Computed values

DFT-r2SCAN predicts that the (100) HfWSi surface in No. 62 (6.9 Å film) has a work function Φ of 3.34 eV.
DFT-PBEsol gives Ni3GeSi2 in No. 11 a formation enthalpy of -0.44 eV per atom.
optB88-vdW predicts that Sc2GeSe in P4/mmm has an average DOS within approximately ±0.4 eV of the Fermi level of 0.297 states/eV per atom.
DFT-HSE06 gives a neutral Mg vacancy in Mg2Au9 in No. 2 (33-atom cell, Mg-rich) (remark: doubtful: it includes the strain energy of another functional's geometry) an E_f of 2.20 eV.
evGW0@r²SCAN predicts that ZnCd3Te4 in No. 1 has a calculated electronic band gap of 1.81 eV.
r²SCAN+D3(BJ) predicts that the (110) Ta3In surface in No. 123 (7.2 Å film) has a work function Φ of 4.74 eV.
DFT-r2SCAN predicts that the (11-20) Cd3Zn2SeTe4 surface in No. 160 (4.4 Å film) has an IP of 5.70 eV.
WC predicts that YZrGe in I4/mmm has an average DOS within approximately ±0.4 eV of the Fermi level of 1.030 states/eV per atom.
WC gives the (100) facet of Si (silicon) in No. 11 (14.2 Å film, hydrogen-capped) an IP of 4.92 eV.
In experiments on CdP2 (P43212), the band gap is 2.06 eV (single crystal, 300 K). HLE17 predicts that CdP2 (cadmium diphosphide) in No. 33 has a calculated largest Eg near the Fermi energy of 2.110 eV and a calculated energy of the lowest unoccupied state relative to the highest occupied state of 2.110 eV.
DFT-r2SCAN predicts that the (10-10) Mg3La3Pt2Pd surface in No. 189 (6.6 Å film) has a γ_surf of 1.06 J/m^2.
PET-MAD-S 1.6 (machine-learned potential) gives VCr in No. 65 a mean atomic volume of 12.3 Å³ per atom.
HSEsol gives the (100) surface of Fe2PdNi in I4/mmm (3.6 Å film) (remark: doubtful: it includes the strain energy of another functional's geometry) a γ_surf of 2.04 J/m^2.
DFT-HSE06 predicts that the (100) K2MgH3F surface in No. 71 (9.9 Å film) has an electron affinity of 0.80 eV.
HSE06+D3(BJ) gives a two-dimensional crystal of Pt2Se3Te an IP of 5.56 eV.
DFT-r2SCAN predicts that a neutral S vacancy in H2ZnSO5 in C2/c (36-atom cell) has a mean outward displacement of first-shell atoms from the defect site of -0.183 Å and a maximum host-atom displacement Δr_max of 0.238 Å.